Measurements on unstrained Fe3Sn (P63/mmc) find a saturation moment per atom of 1.7 μB (single crystal, 2 K, SQUID magnetometry). According to SCAN+rVV10, D019 Fe3Sn ((0001) biaxial strain, ε = -2.4%) has a magnetic moment of 1.9 μB per atom.